r2SCAN+D3(BJ) gives ZrPtSe2Te2 (space group P3m1) (+1.5% uniaxial strain along [11-20]) an atomic volume of 25.9 Å³ per atom.
TM predicts that RbInF2Cl2 (space group P4/mmm) has an atomic volume of 24.2 Å³ per atom.
HISS predicts that Hf2GaN (space group R-3m, no. 166) has an atomic volume of 15.3 Å³ per atom.
BEEF-vdW predicts that TaAu4 (space group C2/m, no. 12) has an atomic volume of 18.1 Å³ per atom.
MACE-MPA-0 (machine-learned potential) gives SrRhGa (space group P4/nmm, no. 129) an atomic volume of 24.7 Å³ per atom.
PBEsol gives RhCu (space group P4/nmm, no. 129) an atomic volume of 12.6 Å³ per atom.
PBEsol+D3(BJ) predicts that ZnBr2 (space group P42/nmc, no. 137) has an atomic volume of 25.0 Å³ per atom. As measured, ZnBr2 (I41/acd) has a volume of 29.42 Å³/atom (diffraction).
optB88-vdW gives zinc-blende GaN ((110) in-plane biaxial strain of +3%) an atomic volume of 12.2 Å³ per atom. Measurements on unstrained GaN (P63mc) find a volume of 11.52 Å³/atom (diffraction).
PET-OMat-S (machine-learned potential) gives Ga2AlN3 (space group P63mc) an atomic volume of 11.4 Å³ per atom.
r2SCAN predicts that BeTlAlSe4 (space group I-4, no. 82) has an atomic volume of 24.8 Å³ per atom.
r2SCAN gives AlAu3 (space group Pm-3m) an atomic volume of 16.8 Å³ per atom.
GAM gives Cu2CaGeTe4 (space group I-42m, no. 121) ((100) in-plane biaxial strain of -2.4%) an atomic volume of 32.5 Å³ per atom.